Calculated properties

[DFT-HSE06] tetragonal Cd4 S1 Se2 Te1 in No. 121: computed E_g^dir = 1.56 eV, computed band gap in the presence of spin-orbit coupling = 1.42 eV
[DFT-HSE06] CaSi2B2O8 in P-1: computed E_g^dir = 8.41 eV
[DFT-HSE06] cubic perovskite SrGeO₃: computed E_g^dir = 2.80 eV, volumetric mass density = 6.32 g/cm³, energy relative to competing phases = 123 meV per atom; vs experiment: smallest direct gap = 3.5 eV (cubic perovskite); SrGeO3 (triclinic, P-1): density = 4.47 g/cm³ (direct density measurement)
[DFT-HSE06] orthorhombic Ba1 O3 Zn2 in No. 36: computed E_g^dir = 3.59 eV
[DFT-HSE06] orthorhombic As2 Ba2 Cd1 in No. 36: computed E_g^dir = 1.02 eV, computed band gap in the presence of spin-orbit coupling = 0.97 eV
[DFT-r2SCAN] tetragonal Ca4 O5 Zn1 in No. 79: computed E_g^dir = 3.95 eV
[DFT-r2SCAN] hexagonal Nb2 O3 in No. 182: computed E_g^dir = 0.50 eV
[DFT-HSE06] cubic In2 O7 V2 in No. 227: computed E_g^dir = 2.64 eV